Computed values

1. V4RhAu3 intermetallic (I4/mmm): GGA-PBEsol formation enthalpy -0.09 eV/atom
2. Ga3InTe4I4 (P1): r2SCAN+D3(BJ) formation enthalpy -0.60 eV/atom
3. Pb3HgS3Se (Pmmm): GGA-PBEsol formation enthalpy -0.41 eV/atom
4. scandium yttrium nitride Sc5YN6 (P2/m): GGA-PBEsol formation enthalpy -2.00 eV/atom
5. InGaAsBi (P3m1): WC formation enthalpy -0.07 eV/atom
6. lanthanum yttrium oxide LaYO4 (Cm): OFR2 formation enthalpy -3.08 eV/atom
7. H2AlBr5 (P1): DFT-LDA formation enthalpy -0.95 eV/atom
8. KVBr5Cl (Imm2): r²SCAN formation enthalpy -1.23 eV/atom
9. TiNbSb (I4mm): HSE formation enthalpy -0.43 eV/atom
10. titanium tantalum tungsten nitride TiTa2W3N6 (P3m1): HSE formation enthalpy -0.74 eV/atom
11. Cu3Au-type SnPt3: PET-MAD-S 1.6 (machine-learned potential) formation enthalpy -0.39 eV/atom [experiment: formation enthalpy -200 kJ/mol (give or take 0.022, at 298 K, by direct calorimetry)]
12. hafnium zirconium oxide HfZr3O8 (P2/m): r²SCAN formation enthalpy -3.70 eV/atom
13. HgAg2GeTe4 (I-42m): N12 formation enthalpy -0.08 eV/atom
14. YAgZnAl2 (I4mm): r²SCAN formation enthalpy -0.41 eV/atom
15. MnGe4SSe4 (R3m): GGA-PBEsol (remark: not the ground state) formation enthalpy -0.25 eV/atom
16. potassium aluminum thallium telluride K2AlTlTe4 (I-42m): PET-OMAD-S+D3(BJ) (machine-learned potential) formation enthalpy -0.62 eV/atom